Zr6CSb (R-3) was studied in hybrid DFT (HSE06), where its elastic constant C33 equals 208.6 GPa, its elastic constant C44 equals 59.12 GPa, its ν (Hill average) equals 0.275, its longitudinal wave speed c_L in a polycrystal equals 5.421 km/s, its polycrystalline shear wave velocity equals 3.020 km/s and its Debye temperature Θ_D from the average sound velocity equals 363.8 K.
Within DFT (r2SCAN), Mo3Ta4 (#191) is found to have an elastic constant C33 of 358.2 GPa, an elastic constant C44 of 41.54 GPa, a ν (Hill average) of 0.376, a longitudinal wave speed c_L in a polycrystal of 4.731 km/s, a polycrystalline shear wave velocity of 2.110 km/s and a Debye temperature Θ_D from the average sound velocity of 273.3 K.
GaInCu2Se4 (#82) was studied in DFT (r2SCAN), where its elastic constant C33 equals 35.11 GPa, its elastic constant C44 equals 4.85 GPa, its ν (Hill average) equals 0.322, its longitudinal wave speed c_L in a polycrystal equals 2.834 km/s, its polycrystalline shear wave velocity equals 1.453 km/s and its Debye temperature Θ_D from the average sound velocity equals 165.4 K.
CoV2 (#140) was studied in DFT (r2SCAN), where its elastic constant C33 equals 390.2 GPa, its elastic constant C44 equals 73.61 GPa, its ν (Hill average) equals 0.366, its longitudinal wave speed c_L in a polycrystal equals 6.551 km/s, its polycrystalline shear wave velocity equals 3.008 km/s and its Debye temperature Θ_D from the average sound velocity equals 436.0 K.
Within DFT (PBEsol), Al4Ni2RhIr (#166) is found to have an elastic constant C33 of 352.1 GPa, an elastic constant C44 of 40.07 GPa, a ν (Hill average) of 0.410, a longitudinal wave speed c_L in a polycrystal of 5.382 km/s, a polycrystalline shear wave velocity of 2.103 km/s and a Debye temperature Θ_D from the average sound velocity of 304.6 K.
Mg2Hf2Sc (I4/mmm) was studied in DFT (r2SCAN), where its elastic constant C33 equals 90.63 GPa, its elastic constant C44 equals 55.60 GPa, its ν (Hill average) equals 0.266, its longitudinal wave speed c_L in a polycrystal equals 4.177 km/s, its polycrystalline shear wave velocity equals 2.359 km/s and its Debye temperature Θ_D from the average sound velocity equals 278.0 K.
C40 NbSi2 (#181) was studied in DFT (PBEsol), where its elastic constant C33 equals 468.5 GPa, its elastic constant C44 equals 138.6 GPa, its ν (Hill average) equals 0.185, its longitudinal wave speed c_L in a polycrystal equals 8.213 km/s, its polycrystalline shear wave velocity equals 5.105 km/s and its Debye temperature Θ_D from the average sound velocity equals 688.8 K. When it is measured, the C33 is 468 GPa (single crystal, resonant ultrasound spectroscopy), the C44 is 145.3 GPa (single crystal, resonant ultrasound spectroscopy), the Poisson's ratio is 0.18 (single crystal, isotropic average of resonant ultrasound elastic constants) and the Debye temperature is 579 K (calorimetric, low-temperature specific heat).
Within DFT (PBEsol), Mg4Au3 (#139) is found to have an elastic constant C33 of 118.2 GPa, an elastic constant C44 of 36.02 GPa and a ν (Hill average) of 0.365.